Computed values

Compound & Space group & Case & Theory & Remark & Result & measured \\
\hline
RhTeBr & P3m1 & sheet, 2 layers & r²SCAN & doubtful & ionization potential (IP) 4.7 eV & - \\
CsRbAg6Te4 & C2/m, #12 & - & PBEsol & - & orientationally averaged electronic relative permittivity ε_r,∞ 5.869; long-wavelength refractive index n_∞ averaged over polarisation directions 2.423 & - \\
V3Pd2 & I4/mmm, #139 & neutral C interstitial, 25-atom cell, μ_i = μ_i(pure element) & r²SCAN & - & ΔE_f -0.3 eV & - \\
SrGa6 & P4/mmm, #123 & neutral interstitial Sr, 28 atoms per supercell & LDA & - & average DOS within approximately ±0.4 eV of the Fermi level 0.287 states/eV per atom & - \\
Ir3Zn(11-20) & P-6m2, #187 & 5.4 Å thick layer & r²SCAN & - & average DOS within approximately ±0.2 eV of the Fermi level 1.142 states/eV per atom & - \\
Ga8PAs7 & Cmm2, #35 & - & r²SCAN & - & unit-cell parameter a 7.976 Å; lattice parameter b 15.95 Å; length of lattice vector c 5.640 Å & - \\
ZrNbMoN3 & P-3m1, #164 & - & PBEsol & - & average DOS within approximately ±0.4 eV of the Fermi level 0.401 states/eV per atom & - \\
Au2Cu3 & R-3m & (0001) surface, 14.3 Å film & PBEsol & - & surface energy σ 1.4 J m⁻² & Cu0.6Au0.4 (alloy): mean surface energy 0.93 J/m² (1123 K) \\
Cu3AsS4 & P-43m & - & r²SCAN & - & unit-cell parameter a 5.256 Å & - \\
Ta2CSeTe & P3m1, #156 & nanosheet, layer count 1 & r²SCAN+D3(BJ) & - & mean nearest-neighbour (NN) spacing 2.432 Å; out-of-plane distance between the outermost atoms 6.041 Å; unit-cell parameter a 3.368 Å & - \\
Co2B & I4/mcm & - & HISS & - & average DOS within approximately ±0.2 eV of the Fermi level 0.225 states/eV per atom; spin polarization near the Fermi level -7.37 %; maximum site-projected spin moment 1.765 Bohr magnetons & ordered moment 0.8 μB (tetragonal CuAl2-type, for Co) \\
monoclinic Rb2KYF6 & - & neutral Xe interstitial, 40-atom cell, μ_i = μ_i(pure element) & r²SCAN-L & doubtful: it includes the strain energy of another functional's geometry & ΔE_f 1.4 eV & - \\
TiW2CrN2 & P4mm, #99 & - & PBEsol+DMFT & - & largest paramagnetic-state d-shell local moment at long times 0.059 Bohr magnetons; max. d-shell μ_inst 1.794 Bohr magnetons; quasiparticle mass renormalisation 1.081 & - \\
Hf2IrCo2 & - & slab cut parallel to the (100) plane, thickness: approx. 10 Å, indexing: ordered cell, substitution: Fe for outermost Co & HSE06 & - & average DOS within approximately ±0.2 eV of the Fermi level 0.384 states/eV per atom; spin polarization near the Fermi level 29.03 %; maximum site-projected spin moment 3.207 Bohr magnetons & - \\
TiTaW2Mo4 & R-3m & - & vdW-DF3-opt1 & - & average DOS within approximately ±0.4 eV of the Fermi level 0.639 states/eV per atom & - \\
Ra2ZnBi2 & C2/c & neutral Bi vacancy, 30-atom cell, from the pure elements & PET-MAD-S 1.6 (machine-learned potential) & - & ΔE_f 2.2 eV & - \\